CsCl-type ScPt was studied in DFT (r2SCAN), where its volume equals 18 Å³ per atom. When it is measured, the volume is 17.48 Å³/atom (diffraction).
Within DFT (r2SCAN), Sc8AsP3Sb4 (I4/mmm) is found to have a volume of 22 Å³ per atom.
Within DFT (PBEsol), Ti4MoIr3 (Fmmm) is found to have a volume of 15 Å³ per atom.
Ti2Ta2NbRu5 (P4/mmm) was studied in DFT (PBEsol), where its volume equals 15 Å³ per atom.
Ca3In4O9 (R32) was studied in SevenNet-0+D3(BJ) (machine-learned potential), where its volume equals 14 Å³ per atom.
Within r2SCAN+D3(BJ)-ATM, KNa4I5 (Immm) is found to have a volume of 35 Å³ per atom.
Within PET-OMat-S+D3(BJ) (machine-learned potential), Sr2SeBr2 (R-3m) is found to have a volume of 34 Å³ per atom.
Within PET-OMAD-S (machine-learned potential), HfVGe (P4/nmm) is found to have a volume of 16 Å³ per atom.
Within DFT (PBEsol), MgHg3Te4 (R3m) is found to have a volume of 34 Å³ per atom.
Cu4Ga3FeS8 (C2) was studied in DFT (r2SCAN), where its volume equals 19 Å³ per atom.
PtAu8Ag6 (R-3) was studied in PET-OMAD-S (machine-learned potential), where its volume equals 17 Å³ per atom.
SrIn2Ge2O8 (P-3) was studied in DFT (PBEsol), where its volume equals 17 Å³ per atom.
MoZr3O8 (C222) was studied in DFT (PBEsol), where its volume equals 14 Å³ per atom.
CdHgTe2 (Pmn21) was studied in DFT (r2SCAN), where its volume equals 37 Å³ per atom.
Within MACE-MPA-0 (machine-learned potential), Pb3S2Se (P21/m) is found to have a volume of 28 Å³ per atom.
Within PET-OMat-S (machine-learned potential), Zr6PdIn (I4/mmm) is found to have a volume of 22 Å³ per atom.
MoBr2Cl2 (C2/m) was studied in rVV10, where its volume equals 25 Å³ per atom.
Within DFT (r2SCAN), Hf2MnIr (P4/mmm) is found to have a volume of 16 Å³ per atom.
Within DFT (r2SCAN), Ag5Te2Se (C2/c) is found to have a volume of 26 Å³ per atom.
Within DFT (r2SCAN), InAl4As3Sb2 (C2) is found to have a volume of 26 Å³ per atom.
Ta2Mn3Ni (R-3m) was studied in PET-OMat-S (machine-learned potential), where its volume equals 13 Å³ per atom.
Ni4CuSn (C2/m) was studied in MACE-MPA-0 (machine-learned potential), where its volume equals 12 Å³ per atom.
LaRhPdSi2 (I-4m2) was studied in SevenNet-l3i5 (machine-learned potential), where its volume equals 18 Å³ per atom.
Within DFT (r2SCAN), Rb4SiO4 (P-1) is found to have a volume of 20 Å³ per atom.